{"compound": "aluminium oxide", "space_group": "#36", "system": "(001)-plane biaxial strain: +1%", "method": "DD-r²SCANH", "calculated energy gap [eV]": 8.35, "experiment": "unstrained Al2O3 (phase not stated): band gap = 9.0 eV"}
{"compound": "Rb4AlGa3Si2Ge2", "space_group": "#44", "system": "uniaxial [001] strain of +2.4%, laterally clamped", "method": "HSE06", "calculated lowest direct bandgap [eV]": 0.650}
{"compound": "sodium hydride", "space_group": "#225", "method": "rev-vdW-DF2", "cell volume per atom [Å³ per atom]": 13.9, "experiment": "volume = 14.53 Å³/atom (diffraction)"}
{"compound": "K3H2Br", "space_group": "#164", "method": "PBEsol+D3(BJ)-ATM", "effective mass of electrons [m_0]": 0.47}
{"compound": "PbGe12Si3", "space_group": "P3m1", "method": "LDA", "ΔEf [eV per atom]": 0.07}
{"compound": "NiPdZn2As2", "space_group": "P-4m2", "method": "LDA", "density of states N(E) averaged over approximately EF ± 0.2 eV [states/eV per atom]": 0.350}
{"compound": "CuAu-ordered Ga0.5Al0.5N", "system": "at p = 6 GPa", "method": "WC", "cell volume per atom [Å³ per atom]": 10.7}
{"compound": "InAlN2", "space_group": "R-3m", "system": "+0.8% biaxial strain in the (11-20) plane", "method": "PET-MAD-S 1.6+D3(BJ) (machine-learned potential)", "strain energy per atom [meV atom⁻¹]": 1.970, "mean in-plane normal stress in the tension-positive convention [GPa]": 3.800}